Simulation summary

We ran r2SCANh on erbium orthoferrite (#62) and found that its lattice parameter along the a axis is 5.558 Å, its unit cell dimension b is 7.550 Å and its lattice parameter c is 5.211 Å. When it is measured, a = 5.593, b = 7.602, c = 5.269 Å (295 K, powder XRD, on the paper's own axes).

We ran DFT (LDA) on Ba4Au3Ge20 (Pm-3n) and found that its lattice parameter along the a axis is 10.671 Å. In experiments on Ba4Au3Ge20 (Pm-3n), a = 10.799 Å (diffraction).

When Tl2TeI6 (#14) is calculated with DFT (PBE), the lattice parameter along the a axis is 7.993 Å, the unit cell dimension b is 8.816 Å, the lattice parameter c is 13.793 Å and the beta is 124.50 °. Experiment gives it a = 7.765, b = 8.174, c = 13.756 Å (X-ray powder diffraction, on the paper's own axes).

We ran DFT (PBE) on B19 TiPd (#51) and found that its lattice parameter along the a axis is 4.594 Å, its unit cell dimension b is 2.798 Å and its lattice parameter c is 4.898 Å. As measured, it has a = 4.56 Å (powder, X-ray diffraction, on the paper's own axes).

When tin selenohypodiphosphate (#14) is calculated with DFT (PBEsol), the lattice parameter along the a axis is 6.841 Å, the unit cell dimension b is 7.631 Å, the lattice parameter c is 11.494 Å and the beta is 124.91 °. Experimentally, Sn2P2Se6 (P21/c) has a = 6.808, b = 7.682, c = 11.667 Å (single crystal, 293 K, single-crystal X-ray diffraction, on the paper's own axes).

When mercurous sulfate (#13) is calculated with PBE0, the lattice parameter along the a axis is 6.277 Å, the unit cell dimension b is 4.615 Å, the lattice parameter c is 8.542 Å and the beta is 92.99 °. Measurements on Hg2SO4 (P2/c) find a = 6.277, b = 4.429, c = 8.36 Å (single crystal, 295 K, single-crystal X-ray diffraction, on the paper's own axes).

We ran HSEsol on bismuth orthosilicate (#220) and found that its lattice parameter along the a axis is 10.234 Å. When Bi4Si3O12 (I-43d) is measured, a = 10.27 Å (eulytite).

We ran HSEsol on diaspore (aluminum oxyhydroxide) (#62) and found that its lattice parameter along the a axis is 9.341 Å, its unit cell dimension b is 2.822 Å and its lattice parameter c is 4.354 Å. Experimentally, it has a = 9.425 Å (Pbnm b is Pnma a, on the paper's own axes).